DFT results

When Hf2Mo2CN3 (R-3m) is calculated with PET-MAD-S 1.6 (machine-learned potential), the shear modulus (Hill average) is 140.1 GPa, the Young's modulus (Hill average) is 353.7 GPa, the elastic constant C11 is 445.7 GPa, the elastic constant C12 is 174.1 GPa, the elastic constant C13 is 142.5 GPa and the elastic constant C33 is 423.8 GPa.
We ran HSE06 on kappa-Al2O3 and found that its calculated smallest direct gap is 7.005 eV. When Al2O3 (R-3c) is measured, the band gap is 9.0 eV.
When CrMoN2 (Pmma) is calculated with PBEsol (remark: doubtful: the cells may differ in a second way, such as a distortion that only some of them made, so their differences needn't come from the stated change), the density of states within about 0.4 eV of the Fermi level is 0.615 states/eV per atom and the energy relative to the Cm order is 19.85 meV/atom.
We ran PBE on YAlO3 (Pm-3m) (on the lattice of LaAlO3) and found that its bulk modulus is 142 GPa. Experimentally, YAlO3 (Pnma) has a bulk modulus of 192 GPa (isothermal equation of state from diffraction to 8.8 GPa).
When KSbSe2 (P2/c) (-4.5% biaxial strain in the (100) plane) is calculated with PET-MAD-S 1.6 (machine-learned potential) (remark: without LO-TO splitting), the top optical phonon is 221 cm-1.
When K2CdZnP2 (P-6m2) (on the lattice of K2CdZnAs2) is calculated with PBEsol, the bulk modulus is 23 GPa.
We ran vdW-DF2 on 1T-HfSe2 (P-3m1) (+1% biaxial strain in the (0001) plane, other dimensions held) (remark: without LO-TO splitting) and found that its top optical phonon is 191 cm-1.
We ran PBEsol on MnFe2Ga (I4/mmm) (+0.75% biaxial strain in the (001) plane) and found that its volume is 11.1 Å³/atom.